DFT results

Experimentally, ScN (Fm-3m) has a bulk modulus of 221 GPa (powder, synchrotron XRD in a diamond anvil cell to 53.9 GPa). We ran DFT (PBE) on hexagonal scandium nitride (ScN) in P6_3mc, #186 (keeping the InN lattice) and found that its bulk modulus is 83 GPa.
When hexagonal La-Ga compound LaGa2 in P6/mmm, #191 is calculated with DFT (PBEsol) (remark: without LO-TO splitting), the highest zone-center phonon is 247 cm-1.
We ran DFT (PBEsol) on tetragonal WTeO6 in P4/mmm, #123 and found that its density is 6.180 g/cm³, its mean distance to the nearest neighbour is 1.897 Å, its lattice constant a is 3.799 Å, its lattice constant c is 7.585 Å and its mean distance from the Te site to its 6 nearest neighbours is 1.900 Å.
Experimentally, Bi (R-3m) at ambient pressure has a volume of 35.07 Å³/atom (78 K, diffraction). We ran WC on bismuth-V (at p = 0.5 GPa) and found that its volume is 29.8 Å³/atom.
When orthorhombic iron(III) tantalate (FeTaO4) in Cmm2, #35 is calculated with LAK (remark: not the ground state), the magnetic moment is 0.83 μB/atom.
We ran PET-OMat-S (machine-learned potential) on a sheet of NbS2 (+1% biaxial strain in its plane) and found that its lowest optical phonon at the zone centre (negative if imaginary) is 200.6 cm⁻¹.
When monoclinic ZrSi2O6 in C2, #5 is calculated with HSE06 hybrid DFT, the calculated smallest direct gap is 7.215 eV.
When monoclinic SnHfSiO6 in P2, #3 (ε_biax = +1% in the (001) plane) is calculated with HSE06@PBE, the calculated band gap is 5.05 eV.
When monoclinic IrNi2GeSi2 in Pm, #6 is calculated with SCAN (remark: doubtful: it includes the strain energy of another functional's geometry), the formation energy is -0.42 eV/atom.
We ran GFN1-xTB (tight binding) on hexagonal Ge3Si in P-6m2, #187 and found that its lowest optical phonon at the zone centre (negative if imaginary) is 44.30 cm⁻¹.
When BiFeO3 (perovskite) is measured, the saturation moment per atom is 0.01 μB (in a saturating field, 5 K, weak ferromagnetism of canted antiferromagnet, epitaxial film, SQUID magnetometry). When tetragonal bismuth ferrite is calculated with PW91 (remark: not the ground state), the magnetic moment is 0.97 μB/atom.
We ran rSCAN on trigonal CrTiPSb in P3m1, #156 (at p = 2 GPa) and found that its calculated band gap is 0.00 eV.
When rhombohedral CdTi2GeO6 in R3, #146 is calculated with DFT (PBE) (remark: doubtful), the electron effective mass is 1.48 m_e.
We ran r²SCAN+rVV10 on monoclinic GeHf2N4 in Pm, #6 and found that its calculated smallest direct gap is 1.657 eV.
When hexagonal silicon carbide (SiC) in P6_3/mmc, #194 (uniaxial [11-20] strain of -1%) is calculated with DFT-LDA, the lowest optical phonon at the zone centre (negative if imaginary) is 183.2 cm⁻¹.
We ran SevenNet-0 (machine-learned potential) on AgTlGe2O6 in R-3 and found that its elastic constant C11 is 211.3 GPa, its elastic constant C12 is 97.41 GPa, its elastic constant C13 is 29.79 GPa, its elastic constant C33 is 84.03 GPa and its elastic constant C44 is -2.75 GPa.